First-principles data

formula & symmetry & system & method & remark & result & measured \\
\hline
CrPCl & - & sheet, +2% uniaxial strain in its plane, at right angles to a shortest lattice vector & HSEsol & - & calculated bandgap energy 1.65 eV & - \\
Pd (palladium) & Fm$\bar{3}$m, cubic & - & GFN1-xTB (tight binding) & - & polycrystalline P-wave velocity 3.795 km/s; polycrystalline shear wave velocity 0.855 km/s; Debye temperature derived from elastic moduli 115.8 K & longitudinal speed of sound = 4540 m/s, or 4.54 km/s (fcc, 293 K), transverse speed of sound = 1900 m/s (fcc), Debye temperature = 275 K \\
O1-NiO2 & P-3m1 & +1% biaxial strain in the (0001) plane, other dimensions held & GW (G₀W₀@PBE) & - & calculated smallest valence-to-conduction band gap at the same k-point 1.720 eV & - \\
c-boron monophosphide & - & - & PBEsol & - & G$_H$ 163.7 GPa; aggregate Young's modulus Y (VRH) 371.2 GPa; C$_{11}$ 345.8 GPa; C$_{12}$ 80.36 GPa; C$_{44}$ 188.4 GPa & shear modulus = 136 GPa, Young's modulus = 324 GPa, C11 = 354 GPa (single crystal, picosecond interferometry at room temperature), C12 = 100 GPa (293 K), C44 = 160 GPa (zincblende, 298 K, Brillouin scattering) \\
intermetallic Co$_2$PtAl & Pmmm, orthorhombic & - & PBEsol & - & a 2.655 Å; b lattice parameter 3.596 Å; c 5.131 Å; mass per unit volume 11.52 g/cm^3; mean distance to the closest neighbouring atom 2.506 Å; d$_{min}$(Co–first shell) 2.454 Å & - \\
lead zirconium titanium oxide (Pb$_3$ZrTi$_2$O$_9$) & Cm, monoclinic & - & PBE & doubtful: it includes the strain energy of another functional's geometry & formation enthalpy -2.50 eV per atom & - \\
copper cadmium phosphide (Cu$_2$Cd$_3$P$_{10}$) & R3m, rhombohedral & - & rSCAN & - & calculated smallest valence-to-conduction band gap at the same k-point 1.304 eV & - \\
lithium silver germanide (Li$_2$AgGe) & R$\bar{3}$m, rhombohedral & - & r2SCAN & - & atomic volume 15.2 Å³/atom & volume = 15.20 Å³/atom (150 K, diffraction) \\
Fe$_6$Zn$_2$BN & P4/mmm, tetragonal & - & MACE-MPA-0 (machine-learned potential) & - & bulk modulus K 194 GPa & - \\
ordered Pd$_2$Ge$_{0.5}$Si$_{0.5}$ & P$\bar{6}$, hexagonal & -2.25% biaxial strain in the (0001) plane, other dimensions held & r2SCAN & - & DOS near E$_F$ (about ±0.4 eV) 0.197 states/eV per atom; E(ε) − E(0) 20.42 meV/atom; direction-averaged in-plane stress σ$_{ip}$ (positive for tension) -10.42 GPa & - \\
WO$_2$ (tungsten(IV) oxide) & Pa$\bar{3}$, cubic & - & PET-OMat-S (machine-learned potential) & - & bulk modulus K 262 GPa & - \\
scandium indium aluminum nitride (Sc$_3$In$_2$AlN$_6$) & Cm, monoclinic & - & PBEsol & - & a 10.43 Å; b lattice parameter 3.174 Å; c 9.015 Å; mass per unit volume 5.852 g/cm^3; mean distance to the closest neighbouring atom 2.168 Å; conventional unit cell angle β 115.3 ° & - \\
barium strontium zirconium sulfide (BaSrZr$_2$S$_6$) & P$\bar{6}$m2, hexagonal & at 1 GPa & PBE & - & atomic volume 24.8 Å³/atom & - \\
rock-salt rubidium hydride & - & -1% biaxial strain in the (001) plane & PBEsol & - & reciprocal of the direction-averaged inverse hole effective mass 0.780 m_0; E(ε) − E(0) 1.006 meV/atom; direction-averaged in-plane stress σ$_{ip}$ (positive for tension) -0.346 GPa & - \\
tantalum hafnium nitride (TaHfN) & P4/nmm, tetragonal & - & PBE & - & atomic volume 14.6 Å³/atom & - \\
intermetallic Mg$_7$La & P4/mmm, tetragonal & - & r2SCAN & - & lowest zone-center optical phonon frequency (negative if imaginary) 68.59 1/cm & - \\